DFT results

Compound; Space group; System; Functional; Remark; Result; expt.
Si grown at 1100 °C and doped with B to 10^18.9 cm⁻³; -; -; VASP (PBEsol); -; "base-10 logarithm of the hole concentration per cm³ 18.90; acceptor binding energy 0.0263 eV; thermodynamic supersaturation -0.360 eV"; -
orthorhombic CaLa2PtGe2 (calcium lanthanum platinum germanide); #62; -; DFT-r2SCAN; -; calculated Eg 0.0 eV; -
orthorhombic MoNiP (molybdenum nickel phosphide); #62; -; DFT-r2SCAN; -; "ρ 8.46 g/cc; energy relative to competing phases 33 meV/atom; cohesive energy 5.10 eV per atom; N(EF) 0.71 per eV per atom"; MoNiP (ordered Fe2P (C22) type, P-62m): density 8.26 g/cm³ (measured density)
tetragonal Li2MgOF2; #139; -; DFT-r2SCAN; -; r2SCAN high-frequency relative permittivity 2.31; -
tetragonal AcPdAlSi2 (actinium palladium aluminum silicide); #107; -; DFT-r2SCAN; -; ΔHf -0.7 eV per atom; -
barite-type SrBeF4; -; -; DFT-r2SCAN; -; "ρ 3.95 g/cc; energy relative to competing phases 11 meV/atom; cohesive energy 5.43 eV per atom"; -
monoclinic Pb7CuI16 (lead copper iodide); #12; -; rev-vdW-DF2; the magnetic order is undecided; "maximum local magnetic moment 0.33 μB; saturation magnetization 0.01 T; energy advantage of parallel spin alignment over the best alternative arrangement -1 meV per magnetic atom"; -
CaF2; Fm-3m; -; DFT-r2SCAN; -; ΔHf -4.2 eV per atom; formation enthalpy -1219.6 kJ/mol, or -4.2134 eV/atom
tetragonal Sr3Ge2O7; #139; -; DFT-r2SCAN; -; atomic volume 12 Å³ per atom; -
orthorhombic LiBaSb (lithium barium antimonide); #62; -; r²SCAN+rVV10; -; calculated Eg 0.8 eV; -
Ni4SiP; P-6; (10-11) surface; RPBE; -; RPBE adsorption energy of H -0.62 eV; -
rhombohedral RbLuS2 (rubidium lutetium sulfide); #166; -; DFT-HSE06; -; calculated Eg 3.3 eV; RbLuS2 (R-3m): band gap 4.0 eV (doped, band edge in photoluminescence excitation)
(110) D023 ZrAl3 surface; -; -; DFT-r2SCAN; -; γ_surf 1.8 J/m²; -
Rb2CdSiO4; C2221; -; DFT-r2SCAN; -; total magnetic moment per atom 0.0 μB per atom; -
orthorhombic Zn2As2S; #17; -; DFT-HSE06; -; calculated Eg 1.6 eV; -
Hf5NiSb2; I4/mcm; (100) surface; DFT-r2SCAN; -; E_vac − EF 4.2 eV; -
rhombohedral PbHgF6 (lead mercury fluoride); #148; -; r²SCAN+rVV10; -; total magnetic moment per atom 0.0 μB per atom; -
rhombohedral CuZnF3 (copper zinc fluoride); #167; -; DFT-r2SCAN; -; ΔHf -1.9 eV per atom; -
Sr5La7Cu12O36; P-42m; -; DFT-r2SCAN; -; calculated Eg 0.0 eV; -
monoclinic La(OH)2Br; #11; -; DFT-r2SCAN; -; r2SCAN high-frequency relative permittivity 3.63; -
GaAs with a GaSb content of 20% and beryllium doping of 10^18.16 cm⁻³, for a growth temperature of 400 °C and an anion share of 0.55; -; -; HSE (33% exact exchange) with PBEsol spin-orbit shift; -; acceptor binding energy 0.0185 eV; -
monoclinic Cu4HgCdS4 (copper mercury cadmium sulfide); #5; -; DFT-r2SCAN; -; atomic volume 19 Å³ per atom; -
monoclinic Sn2P2Se6; #14; -; DFT-HSE06; -; calculated smallest direct gap 1.87 eV; band gap 1.73 eV (single crystal)
Zn-doped Al12Ga24N36; -; -; VASP (HSE06 on PBE+U geometries); -; "capture barrier for holes 0.0660 eV; log10 hole capture coefficient -5.33 cm³/s"; -